formula	symmetry	system	functional	remark	result	experimental value
K5Cl3Br2	R-3m	-	DFT (PBEsol)	-	directionally averaged hole effective mass (harmonic mean) 1.832 m₀	-
hexagonal lanthanum sesquioxide	P3̄m1, #164	under uniaxial strain of +3% in the [112̄0] direction, other dimensions fixed	MACE-MPA-0 (machine-learned potential)	without LO-TO splitting	highest optical phonon frequency at Γ 401 cm⁻¹	unstrained La2O3 (P-3m1): highest zone-centre phonon 408 cm⁻¹ (single crystal, Raman spectroscopy)
Heusler LiAg₂In	Fm3̄m, #225	-	r2SCAN meta-GGA	-	length of lattice vector a 6.571 angstrom; D_calc 7.902 g cm⁻³; mean nearest-neighbour distance 2.845 angstrom; minimum first-shell distance around Li 2.845 angstrom; maximum first-shell Li–neighbour separation r_max 2.845 angstrom	a = 6.57 Å (290 K, X-ray powder diffraction)
Si₃CGe₂	P3m1, #156	(0001) plane strained biaxially by -3%	DFT (PBEsol)	-	length of lattice vector a 3.533 angstrom; c lattice constant 9.256 angstrom; D_calc 4.008 g cm⁻³; mean nearest-neighbour distance 2.131 angstrom; minimum first-shell distance around Ge 2.288 angstrom; maximum first-shell Ge–neighbour separation r_max 2.386 angstrom	-